Task: estimate the PET-OMat-S+D3(BJ) (machine-learned potential) result for PSeS (space group C2/m).
Answer: heat of formation 0.0 eV atom⁻¹

Task: estimate the GGA-PBEsol result for Li3NbS4 (space group P-43m).
Answer: ν (Hill average) 0.261, polycrystalline longitudinal elastic wave velocity vl 3.296 km s⁻¹, vt (polycrystal) 1.876 km s⁻¹ and elastic Debye temperature θD 206.3 K

Task: estimate the MACE-MPA-0 (machine-learned potential) result for RuCuAl4 (space group P4/mmm).
Answer: bulk modulus 118 GPa

Task: estimate the rev-vdW-DF2 result for MgSnO2 (space group P4mm).
Answer: lowest Γ-point phonon frequency excluding acoustic modes (imaginary reported as negative) 195.8 cm^-1

Q: What does r²SCAN give for TiW3 (space group C2/m)?
A: The volume per atom is 16 Å³/atom.

Task: estimate the GGA-PBEsol result for PdAuSn6Bi2 (space group P2).
Answer: unit-cell parameter a 6.558 angstrom, b-axis lattice constant 6.558 angstrom, lattice constant c 6.685 angstrom, mass density 9.436 g/cc, mean nearest-neighbour distance 2.825 angstrom and lattice parameter β (conventional cell) 118.7 °

Q: What does rigid-ion Morse (force field) give for rutile TiO2 (space group P42/mnm) (remark: without LO-TO splitting)?
A: The highest Γ-point phonon frequency is 882 cm^-1.
Experimentally, it has a highest zone-centre phonon of 826 cm⁻¹ (rutile, B2g, highest Raman-active mode).

Q: What does r²SCAN give for OsC2 (space group Pmmn) (remark: doubtful)?
A: The volume per atom is 11 Å³/atom.

Task: estimate the HSE06@PBE result for CdCl2 (space group R-3m) (+2% strain along [11-20], no Poisson relaxation).
Answer: calculated band gap 4.7 eV
Experiment gives unstrained CdCl2 (R-3m) a band gap of 6.4 eV (single crystal, near-normal-incidence reflectance).

Q: What does PBEsol0 give for FeSi-type OsSi (space group P213)?
A: The calculated band gap is 1.9 eV.
In experiments on it, the band gap is 0.34 eV (cubic FeSi type, 300 K).

Q: What does DFT-LDA give for LaAs (space group P63/mmc) (wurtzite input cell) (remark: doubtful: the gap is so narrow that the bands may be crossed or inverted)?
A: The calculated band gap is 0.1 eV.

Q: What does EAM (force field) give for Ag3Al (space group Fm-3m)?
A: The volume per atom is 18 Å³/atom.

Task: estimate the MACE-MPA-0 (machine-learned potential) result for Al4P2AsSb (space group R3m).
Answer: lowest Γ-point phonon frequency excluding acoustic modes (imaginary reported as negative) 53.86 cm^-1

Q: What does GGA-PBE give for TaPbS2 (space group P63/mmc) ((0001)-plane biaxial strain: -0.8%) (remark: doubtful)?
A: The mean density of states in a window of roughly ±0.2 eV centred on EF is 0.366 states/eV per atom and the strain energy per atom is 1.523 meV per atom.

Task: estimate the PET-OMat-S (machine-learned potential) result for Nd2Li3Ag (space group R-3m) (uniaxially strained by +1% along [0001]).
Answer: volume per atom 23 Å³/atom

Task: estimate the MACE-MPA-0 (machine-learned potential) result for Pb2OFCl (space group Cmme) ((001)-plane biaxial strain: +1.6%).
Answer: strain energy per atom 2.127 meV per atom and half-trace of the in-plane stress tensor (compression negative) 0.923 GPa

Task: estimate the EAM (force field) result for WMoAl10 (space group P312) ((0001)-plane biaxial strain: +1%).
Answer: strain energy per atom 1.275 meV per atom and half-trace of the in-plane stress tensor (compression negative) 1.120 GPa

Q: What does PET-MAD-S 1.6 (machine-learned potential) give for CsLiWO4 (space group I-4)?
A: The volume per atom is 20 Å³/atom.

Task: estimate the PET-OMAD-S (machine-learned potential) result for orthorhombic tridymite (SiO2) (space group C2221) (+2% biaxial strain in the (100) plane).
Answer: volume per atom 16 Å³/atom
In experiments on unstrained SiO2 (C2221), the volume is 15.08 Å³/atom (diffraction).

Q: What does HSE06@PBE give for Cd2SSe (space group P3m1) ((0001)-plane biaxial strain: +2.25%)?
A: The calculated band gap is 1.6 eV.

Q: What does r2SCAN+rVV10 give for HfZrSi4N8 (space group Pm)?
A: The average electron effective mass is 0.77 m_e.

Q: What does HSE give for MgFBr (space group P63/mmc) (+2.4% strain along [1-100], no Poisson relaxation)?
A: The calculated band gap is 5.1 eV.

Q: What does GGA-PBE give for AgAlSSe (space group R3m) ((0001)-plane biaxial strain: +1.5%)?
A: The relative change in the (0001) interplanar spacing is -1.264 %.

Task: estimate the GGA-PBE result for WS2 (space group P63/mmc) (uniaxially strained by +1% along [11-20]) (remark: doubtful: it includes the strain energy of another functional's geometry).
Answer: strain energy per atom -1.508 meV per atom

Task: estimate the GGA-PBEsol result for a sheet of ZrNI.
Answer: CBM depth below vacuum 4.4 eV

Q: What does revPBE give for Fe3PtNi2 (space group C2/m) (+1% biaxial strain in the (001) plane)?
A: The total magnetic moment per atom is 1.7 μ_B/atom.

Q: What does HSE give for RbPbI3 (space group Pm-3m) (pressurized to 2 GPa)?
A: The calculated lowest direct band-gap energy E_dir is 0.990 eV.

Q: What does SevenNet-l3i5 (machine-learned potential) give for Hg4SeTe3 (space group P3m1) (on the lattice of Cd4SeTe3) (remark: without LO-TO splitting)?
A: The highest Γ-point phonon frequency is 151 cm^-1.

Q: What does HSEsol give for InN (+2.4% strain along [0001], no Poisson relaxation)?
A: The calculated lowest direct band-gap energy E_dir is 0.526 eV.
Experiment gives unstrained InN (P63mc) a band gap of 0.7 eV (approximate).

Q: What does LAK give for α-Sn (space group Fd-3m)?
A: The volume per atom is 38 Å³/atom.
As measured, Sn (Fd-3m) has a volume of 34.19 Å³/atom (diffraction).

Task: estimate the GGA-PBEsol result for ZnS (space group F-43m) (at 12 GPa).
Answer: calculated lowest direct band-gap energy E_dir 2.615 eV
Experimentally, ZnS (cubic, F-43m) at ambient pressure has a band gap of 3.8 eV (single crystal).

Task: estimate the PBE+U result for RbCrSe2O8 (space group P-3m1).
Answer: total magnetic moment per atom 0.0 μ_B/atom